sulfur (C222<sub>1</sub>, #20) | HSE06+D3 | computed band gap: 2.91 eV [experiment: S (orthorhombic, Fddd): band gap = 2.6 eV]
Ga<sub>4</sub>In<sub>2</sub>As<sub>3</sub>Sb<sub>3</sub> (P3m1, #156) | DFT-LDA | computed band gap: 0.00 eV
GeAlSbSe (P3m1, #156) | PBEsol+D3 | computed band gap: 0.55 eV
LaPtSn3 (I4mm) | HSE06 hybrid DFT | computed band gap: 0.00 eV
B<sub>3</sub>P<sub>2</sub>Sb (Imm2, #44), 2 GPa | r2SCANh | computed band gap: 1.20 eV
Pb2SnZnSe4 (Pm), on the lattice of Pb2SnZnS4 | HISS | computed band gap: 1.14 eV
BeZnSe2 (P3m1), -3% uniaxial strain along [0001] | RS-DDH | computed band gap: 3.62 eV
Sn<sub>3</sub>SSe<sub>5</sub> (R3, #146), +1.2% [1-100]/[11-20] shear strain | RS-DDH | computed band gap: 1.38 eV [experiment: unstrained Sn3SSe5 (alloy, P-3m1): optical gap = 1.41 eV (300 K, piezoreflectance)]
Ga3AlPN3 (Pm), +0.8% uniaxial strain along [100] | DFT (PBEsol) | computed band gap: 0.00 eV
InZnAu<sub>4</sub>La (I-4m2, #119), constrained to the SrAu<sub>4</sub>ZnIn lattice | HISS | computed band gap: 0.00 eV
Sc<sub>2</sub>MgSiN<sub>4</sub> (I-42m, #121) | HISS | computed band gap: 4.24 eV
ScAgMo2O8 (I-4m2), at 7.5 GPa | r2SCAN meta-GGA | computed band gap: 1.12 eV